Simulation summary

Compound & Space group & Case & Theory & Remark & Volume [Å³ per atom] & experimental value \\
\hline
hexagonal lanthanum(III) chloride & - & biaxial ε_∥ = -2.4%, (0001) plane & DFT-PBE & - & 26.6 & - \\
TiSn2Te6 & P-3m1, trigonal & - & PBE+rVV10L & - & 30.0 & - \\
GaAlN2 & Cm, monoclinic & - & DFT-PBEsol & - & 10.9 & - \\
Sc2Ge2Te5 & P-3m1, trigonal & - & DFT (LDA) & - & 26.6 & - \\
ε-iron monosilicide & P213, cubic & -1.6% strain applied along the [111] axis & DFT-PBEsol & - & 10.6 & - \\
SrHfS3 & P4mm & - & PET-OMAD-S+D3(BJ) (machine-learned potential) & - & 23.4 & - \\
HfZrTiN3 & Imm2, orthorhombic & biaxial ε_∥ = -0.8%, (001) plane & DFT-PBE & - & 11.1 & - \\
In2AlSb3 & Cm, monoclinic & - & PET-OMat-S (machine-learned potential) & - & 34.2 & - \\
Al2PAs & R3m, rhombohedral & external pressure of 8 GPa & DFT-PBEsol & - & 19.9 & - \\
ErGdAg2Bi & P42/mnm, tetragonal & - & PBE+U & - & 25.3 & - \\
Mn (manganese metal) & Fm-3m, cubic & external pressure of 2 GPa & AM05 & doubtful & 10.2 & Mn (I-43m) at ambient pressure: volume 12.20 Å³/atom (diffraction) \\
α-zirconium monosilicide & - & - & PET-MAD-S 1.6 (machine-learned potential) & - & 17.7 & volume 17.41 Å³/atom (diffraction) \\
BaSrTi2O6 (BST50) & P4mm, tetragonal & - & DFT-PBEsol & - & 12.3 & - \\
BaSr2Zr3O9 & P4/mmm & - & AM05 & - & 14.3 & - \\
D03 Fe3Ga & Fm-3m, cubic & - & DFT-PBEsol & - & 11.4 & Fe3Ga (Pm-3m): volume 12.45 Å³/atom (diffraction) \\
Sc2S2Se & I-4m2, tetragonal & external pressure of 1.5 GPa & PW91 & - & 23.8 & - \\
MgTi11Si8 & P4/m, tetragonal & - & DFT-PBE & - & 15.4 & - \\
Pb2ZrTiO6 (PZT 50/50) & P4mm, tetragonal & - & PBEsol+U & - & 13.6 & - \\
tetragonal tantalum metal & P42/mnm, tetragonal & biaxial ε_∥ = -1%, (001) plane & DFT-PBE & - & 18.5 & unstrained Ta (P-421m): volume 18.34 Å³/atom (diffraction) \\
Cd3Se2Te & Cmc21, orthorhombic & -3.6% strain applied along the [100] axis & PET-OMAD-S+D3(BJ) (machine-learned potential) & - & 28.7 & - \\
Si4C & Cm, monoclinic & biaxial ε_∥ = +1%, (0001) plane & Tersoff (force field) & - & 16.0 & - \\
MnCdTe2 & R3m, rhombohedral & magnetic moments reversed on every other (10-11) plane & DFT-PBEsol & - & 31.7 & - \\
Ga4PAs2Sb & P3m1 & - & DFT (r2SCAN) & - & 23.6 & - \\
Mo2SSe3 & P-3m1 & -1.5% biaxial strain in the (0001) plane & r2SCAN+D3(BJ) & - & 19.3 & - \\